Calculated properties

- TiPt₆Pd (P4/mmm), (001)-plane biaxial strain: +1%: MACE-MPA-0 (machine-learned potential) (remark: without LO-TO splitting) highest phonon wavenumber at q = 0 (without LO–TO splitting) 188 1/cm
- CsK2Cu3As2 (R-3m), at 2 GPa: r2SCAN (remark: without LO-TO splitting) highest phonon wavenumber at q = 0 (without LO–TO splitting) 302 1/cm
- stannite Ag2ZnSiSe4 (I-42m): r2SCAN (remark: without LO-TO splitting) highest phonon wavenumber at q = 0 (without LO–TO splitting) 410 1/cm
- Co2Ge2Si (P-3m1): HSE06 (remark: without LO-TO splitting) highest phonon wavenumber at q = 0 (without LO–TO splitting) 319 1/cm
- InNiF6 (R-3), +3% uniaxial strain along [0001]: PBEsol (remark: doubtful; without LO-TO splitting) highest phonon wavenumber at q = 0 (without LO–TO splitting) 565 1/cm
- RbLiWO₄ (I4̄): r2SCAN (remark: without LO-TO splitting) highest phonon wavenumber at q = 0 (without LO–TO splitting) 962 1/cm
- Sr6S5Se (C2/m), +1.5% biaxial strain in the (001) plane: r2SCAN (remark: without LO-TO splitting) highest phonon wavenumber at q = 0 (without LO–TO splitting) 234 1/cm
- CuIn₄P₄Se (R3m): PBEsol (remark: without LO-TO splitting) highest phonon wavenumber at q = 0 (without LO–TO splitting) 323 1/cm
- Ag₂WS₄ (I4̄2m), uniaxially strained by +3% along [100]: rVV10 (remark: without LO-TO splitting) highest phonon wavenumber at q = 0 (without LO–TO splitting) 427 1/cm
- KAgTe (P6₃/mmc): r2SCAN (remark: without LO-TO splitting) highest phonon wavenumber at q = 0 (without LO–TO splitting) 142 1/cm
- TiW (P4/nmm): SG4 (remark: without LO-TO splitting) highest phonon wavenumber at q = 0 (without LO–TO splitting) 274 1/cm
- Pb3Hg5S6Se2 (P3m1): PET-OMat-S (machine-learned potential) (remark: without LO-TO splitting) highest phonon wavenumber at q = 0 (without LO–TO splitting) 249 1/cm
- Zr₈Ni₃Ge (P422): PET-OMat-S (machine-learned potential) (remark: without LO-TO splitting) highest phonon wavenumber at q = 0 (without LO–TO splitting) 228 1/cm
- Sc₆Bi₂SbS₃ (C2/m), uniaxially strained by -1.6% along [010]: r2SCAN (remark: without LO-TO splitting) highest phonon wavenumber at q = 0 (without LO–TO splitting) 302 1/cm
- CaAu2 (Imma): HSE06 (remark: without LO-TO splitting) highest phonon wavenumber at q = 0 (without LO–TO splitting) 199 1/cm
- NiB₄ (R3̄m), (0001)-plane biaxial strain: +1%: HSE06 (remark: without LO-TO splitting) highest phonon wavenumber at q = 0 (without LO–TO splitting) 983 1/cm
- Mn2Fe2Ni (I4mm): SevenNet-0 (machine-learned potential) (remark: without LO-TO splitting) highest phonon wavenumber at q = 0 (without LO–TO splitting) 412 1/cm
- GeSi₅C₅Sn (P3m1): GFN1-xTB (tight binding) (remark: without LO-TO splitting) highest phonon wavenumber at q = 0 (without LO–TO splitting) 834 1/cm
- In₂PBi (R3m): PET-MAD-S 1.6 (machine-learned potential) (remark: without LO-TO splitting) highest phonon wavenumber at q = 0 (without LO–TO splitting) 313 1/cm
- InN (F4̄3m), (001)-plane biaxial strain: -0.8%: r2SCAN (remark: without LO-TO splitting) highest phonon wavenumber at q = 0 (without LO–TO splitting) 467 1/cm; vs experimental value: InN (F-43m): highest zone-centre phonon 457 cm⁻¹ (film, Raman scattering)
- Zn₂CuAl₃ (P3̄m1): PBEsol (remark: without LO-TO splitting) highest phonon wavenumber at q = 0 (without LO–TO splitting) 264 1/cm
- Al₂Ga₂SbAs₃ (Pmm2), (001)-plane biaxial strain: +1.5%: LDA (remark: without LO-TO splitting) highest phonon wavenumber at q = 0 (without LO–TO splitting) 367 1/cm
- AgGaTe2 (I-42d), -0.75% uniaxial strain along [110]: HSE06 (remark: without LO-TO splitting) highest phonon wavenumber at q = 0 (without LO–TO splitting) 204 1/cm
- K₂YO₆I (Fm3̄m), (001)-plane biaxial strain: +3%: r2SCAN (remark: without LO-TO splitting) highest phonon wavenumber at q = 0 (without LO–TO splitting) 762 1/cm
- Y₂N (I4₁/amd): PBEsol (remark: without LO-TO splitting) highest phonon wavenumber at q = 0 (without LO–TO splitting) 377 1/cm
- MgPt5 (Cmmm): EAM (force field) (remark: without LO-TO splitting) highest phonon wavenumber at q = 0 (without LO–TO splitting) 373 1/cm
- FePt₂Ni (P4/mmm), (001)-plane biaxial strain: +1%: r2SCAN (remark: without LO-TO splitting) highest phonon wavenumber at q = 0 (without LO–TO splitting) 228 1/cm
- Ba₆InGaO₁₀ (I4̄2m): r2SCAN (remark: without LO-TO splitting) highest phonon wavenumber at q = 0 (without LO–TO splitting) 627 1/cm
- W2O3 (P63/mmc): HSE06+D3(BJ) (remark: without LO-TO splitting) highest phonon wavenumber at q = 0 (without LO–TO splitting) 730 1/cm
- CeCoGe₃ (I4mm), uniaxially strained by +0.5% along [100]: r2SCAN (remark: without LO-TO splitting) highest phonon wavenumber at q = 0 (without LO–TO splitting) 301 1/cm
- CrB-type YSi (Cmcm): HSE06 (remark: without LO-TO splitting) highest phonon wavenumber at q = 0 (without LO–TO splitting) 350 1/cm
- Ca₂AgAl₇ (P4mm): PET-OMAD-S (machine-learned potential) (remark: without LO-TO splitting) highest phonon wavenumber at q = 0 (without LO–TO splitting) 390 1/cm